Calculated properties

[revPBE0] β-cristobalite SiO₂ in I-42d: computed minimum vertical band gap = 8.455 eV; vs measured: SiO2 (P42/mnm): optical gap 8.75 eV (single crystal, 290 K, optical absorption threshold)
[HSE] Ag₂CdSnSTe₃ in Cc: computed minimum vertical band gap = 0.624 eV
[HSE] zinc blende AlN, +3% shear strain between [110] and [001]: computed minimum vertical band gap = 5.449 eV, hole effective mass (harmonic mean over directions) = 0.687 m_0, strain energy E_s = 5.719 meV per atom, stress in shear = 5.881 GPa; vs measured: AlN (F-43m): smallest direct gap 5.93 eV (film, spectroscopic ellipsometry)
[HSE] In₃PAsSb in Pm, -3.6% uniaxial strain along [100]: computed minimum vertical band gap = 0.273 eV, median optical transition energy E_med = 3.867 eV